Q: What does HSE06 give for the cadmium beryllium sulfide CdBeS2 (Pna21)?
A: The calculated smallest valence-to-conduction band separation at the same k-point is 3.63 eV.

Task: estimate the HSE06 result for CsBeSbSe3 (Cmc21).
Answer: calculated smallest valence-to-conduction band separation at the same k-point 1.38 eV

Task: estimate the HSE06 result for Mg2Ge3O8 (C2/m).
Answer: calculated smallest valence-to-conduction band separation at the same k-point 3.51 eV and calculated band-gap energy (incl. SOC) 3.49 eV

Q: What does HSE06 give for scandium(III) sulfate (Sc2(SO4)3) (R-3c)?
A: The calculated smallest valence-to-conduction band separation at the same k-point is 6.60 eV, the density ρ is 2.48 g cm⁻³ and the decomposition energy ΔEd (compound minus competing phases) is -353 meV per atom.
As measured, Sc2(SO4)3 (R-3) has a density of 2.579 g/cm³.

Q: What does HSE06 give for diopside (calcium magnesium disilicate)?
A: The calculated smallest valence-to-conduction band separation at the same k-point is 6.96 eV, the density ρ is 3.25 g cm⁻³ and the decomposition energy ΔEd (compound minus competing phases) is -8 meV per atom.
Experiment gives CaMgSi2O6 (C2/c) a density of 3.29 g/cm³ (diopside, specific gravity).

Q: What does HSE06 give for CuInSeS (I212121)?
A: The calculated smallest valence-to-conduction band separation at the same k-point is 1.06 eV, the density ρ is 5.19 g cm⁻³ and the decomposition energy ΔEd (compound minus competing phases) is 6 meV per atom.
In the lab, CuInSeS (alloy, I-42d) shows a band gap of 1.2 eV.

Q: What does r2SCAN+rVV10 give for the lithium tin sulfide Li2Sn2S3 (P-1)?
A: The calculated smallest valence-to-conduction band separation at the same k-point is 1.68 eV.

Task: estimate the HSE06 result for the calcium mercury oxide Ca3HgO4 (Pmmn).
Answer: calculated smallest valence-to-conduction band separation at the same k-point 2.98 eV, density ρ 4.87 g cm⁻³ and decomposition energy ΔEd (compound minus competing phases) 140 meV per atom

Task: estimate the HSE06 result for β-digallium triselenide (Cc).
Answer: calculated smallest valence-to-conduction band separation at the same k-point 2.11 eV
When Ga2Se3 (Cc) is measured, the band gap is 2.28 eV (optical absorption edge).

Task: estimate the HSE06 result for thortveitite-type indium digermanate.
Answer: calculated smallest valence-to-conduction band separation at the same k-point 3.86 eV and calculated band-gap energy (incl. SOC) 3.86 eV
In the lab, it shows a band gap of 4.43 eV.

Task: estimate the HSE06 result for Mg3Si4O10(O2) (Cc).
Answer: calculated smallest valence-to-conduction band separation at the same k-point 5.52 eV

Task: estimate the HSE06 result for the magnesium gallium sulfide Mg2Ga2S5 (P-3m1).
Answer: calculated smallest valence-to-conduction band separation at the same k-point 2.37 eV

Task: estimate the r2SCAN+rVV10 result for ZnIn2S4 (P3m1).
Answer: calculated smallest valence-to-conduction band separation at the same k-point 0.54 eV
As measured, ZnIn2S4 (hexagonal, P63mc) has an optical gap of 2.44 eV (powder, hydrothermal flower-like particles about 1 um across, approximate value, UV-vis diffuse reflectance).

Q: What does HSE06 give for LaMnSbO6 (P312)?
A: The calculated smallest valence-to-conduction band separation at the same k-point is 4.41 eV and the calculated band-gap energy (incl. SOC) is 4.33 eV.

Task: estimate the HSE06 result for diindium pentatelluride(I).
Answer: calculated smallest valence-to-conduction band separation at the same k-point 1.64 eV

Task: estimate the HSE06 result for the potassium aluminum antimonide KAlSb4 (Pnma).
Answer: calculated smallest valence-to-conduction band separation at the same k-point 0.76 eV, density ρ 4.56 g cm⁻³ and decomposition energy ΔEd (compound minus competing phases) -29 meV per atom